Computed values

hexagonal Hf3CoAl3Si2 (P-62m) | r2SCAN meta-GGA | calculated electronic band gap 0.00 eV
orthorhombic Cu3SbS3 (P212121) | HSE06 hybrid DFT | calculated electronic band gap 1.99 eV; vs measured: Cu3SbS3 (I-43m): band gap 1.0 eV (approximate)
monoclinic WP3O9 (Cc) | r2SCAN+U | calculated electronic band gap 3.71 eV
trigonal Cs3KAu6S5 (P31m) | HSE06 hybrid DFT | calculated electronic band gap 3.05 eV
tetragonal Ba4Sn3VO12 (I4/mmm) | HSE06 hybrid DFT | calculated electronic band gap 2.85 eV
triclinic C19H17NS (P-1) | r2SCAN+rVV10 | calculated electronic band gap 3.84 eV
CsLiHfS3 (Cmcm) | HSE06 hybrid DFT | calculated electronic band gap 2.50 eV
tetragonal CsSnF5 (P4/mmm) | HSE06 hybrid DFT | calculated electronic band gap 7.08 eV
monoclinic BaSr6Ca5 (C2/m) | r2SCAN meta-GGA | calculated electronic band gap 0.00 eV
tetragonal CaGd4ON4 (I4/m) | HSE06 hybrid DFT | calculated electronic band gap 0.74 eV
TlCr3O8 (P-3) | HSE06 hybrid DFT | calculated electronic band gap 3.04 eV
monoclinic MnAuBr6 (C2/m) | HSE06 hybrid DFT | calculated electronic band gap 1.24 eV
rhombohedral Rb3Sc(OH)6 (R-3c) | HSE06 hybrid DFT | calculated electronic band gap 5.49 eV
orthorhombic Ca3CuGa2 (Pnma) | r2SCAN meta-GGA | calculated electronic band gap 0.00 eV
orthorhombic LiTaO3 (Cmcm) | HSE06 hybrid DFT | calculated electronic band gap 4.16 eV; vs measured: LiTaO3 (R3c): band gap 4.8 eV (powder, UV-vis diffuse reflectance)
monoclinic C14H8Cl2N4 (P21/c) | HSE06 hybrid DFT | calculated electronic band gap 2.95 eV